Volume: calculated and measured

### NaCd4As3 (R-3m)
| source | value | notes |
|---|---|---|
| lab | 24.12 Å³/atom | 200 K, diffraction |
| PBE | 25.37 Å³/atom | calculated |
| r2SCAN+D3(BJ) | 23.86 Å³/atom | calculated |
| HSE06 | 24.8 Å³/atom | calculated |
| r²SCAN | 24.56 Å³/atom | calculated |
| PBEsol | 23.83 Å³/atom | calculated |

### WS2 (R3m)
| source | value | notes |
|---|---|---|
| lab | 17.74 Å³/atom | diffraction |
| LDA | 17.18 Å³/atom | calculated |
| PBE+D3(BJ) | 17.35 Å³/atom | calculated |
| HSE06+D3 | 16.73 Å³/atom | calculated |

### C8H7N3O4 (P-1)
| source | value | notes |
|---|---|---|
| lab | 9.81 Å³/atom | 296 K, diffraction |
| r2SCAN+rVV10 | 9.24 Å³/atom | calculated |

### C20H12FeN8Pd (P-1)
| source | value | notes |
|---|---|---|
| lab | 11.15 Å³/atom | 200 K, diffraction |
| r2SCAN+rVV10 | 10.75 Å³/atom | calculated |